Calculated properties

Q: What does r²SCAN+U give for B1 O28 P1 Ti6 V8 in P1?
A: The volume per atom is 11.4 Å³ per atom.

Task: estimate the r²SCAN+rVV10 result for La3 N1 Sb3 in C2/m.
Answer: volume per atom 29.1 Å³ per atom

Task: estimate the r2SCAN meta-GGA result for Hf1 O7 V2 in P63/mmc.
Answer: volume per atom 19.6 Å³ per atom
In the lab, Hf1 O7 V2 (Pa-3) shows a volume of 16.77 Å³/atom (diffraction).

Task: estimate the GGA-PBEsol result for SrNd2O4 in Cmcm.
Answer: volume per atom 16.3 Å³ per atom

Q: What does r2SCAN meta-GGA give for Co6 Sc12 Sn1 in Im-3?
A: The volume per atom is 19.1 Å³ per atom.

Q: What does r2SCAN meta-GGA give for As2 Ba1 Ni2 O8 in R-3?
A: The volume per atom is 12.9 Å³ per atom.
When it is measured, the volume is 12.82 Å³/atom (diffraction).

Q: What does GGA-PBEsol give for Ir4Ge5 in P-4c2?
A: The volume per atom is 16.1 Å³ per atom.

Q: What does r²SCAN+rVV10 give for K3LiMg4Te4Cl4 in P-43m?
A: The volume per atom is 30.7 Å³ per atom.

Q: What does r2SCAN meta-GGA give for Ba2 O5 Sc2 in Pbcm?
A: The volume per atom is 16.3 Å³ per atom.

Q: What does r²SCAN+U+rVV10 give for MoSi2O7 in P2/c?
A: The volume per atom is 12.1 Å³ per atom.

Q: What does r²SCAN+rVV10 give for Si13Se2 in P-4m2?
A: The volume per atom is 21.2 Å³ per atom.

Q: What does r2SCAN meta-GGA give for KTi6Ru6Al2Bi2 in Amm2?
A: The volume per atom is 19.3 Å³ per atom.

Q: What does r2SCAN meta-GGA give for Mg12 Sc3 Si1 in P21/m?
A: The volume per atom is 22.5 Å³ per atom.

Q: What does r2SCAN meta-GGA give for La2 Ru2 Tm1 in I4/mmm?
A: The volume per atom is 22.0 Å³ per atom.

Task: estimate the r2SCAN meta-GGA result for Pd1 Sn1 Zr1 in F-43m.
Answer: volume per atom 21.4 Å³ per atom
Measurements on it find a volume of 21.05 Å³/atom (diffraction).

Q: What does HSE06 hybrid DFT give for langasite-type Sr3Ga3TaSi2O14?
A: The volume per atom is 13.3 Å³ per atom.
When it is measured, the volume is 13.15 Å³/atom (diffraction).

Q: What does r2SCAN meta-GGA give for HoTi31C31H in C2/m?
A: The volume per atom is 10.3 Å³ per atom.

Task: estimate the r2SCAN meta-GGA result for Ni1 Si1 Te1 Zr1 in P4/nmm.
Answer: volume per atom 17.8 Å³ per atom

Q: What does r²SCAN+rVV10 give for As3 Ge2 Li1 O12 in R-3c?
A: The volume per atom is 12.4 Å³ per atom.

Q: What does HSE06 hybrid DFT give for Ag1 In1 Se4 Zn2 in I-42m?
A: The volume per atom is 25.6 Å³ per atom.

Task: estimate the r2SCAN meta-GGA result for Ge1 Ni3 Si5 in P-3m1.
Answer: volume per atom 13.4 Å³ per atom

Task: estimate the r2SCAN meta-GGA result for BaAl2C2 in I4/mcm.
Answer: volume per atom 19.3 Å³ per atom

Q: What does r2SCAN meta-GGA give for Ba1 Ca2 F1 H5 in P-62m?
A: The volume per atom is 14.4 Å³ per atom.

Task: estimate the r2SCAN meta-GGA result for Ga1 Nb1 Rh2 in Fm-3m.
Answer: volume per atom 14.9 Å³ per atom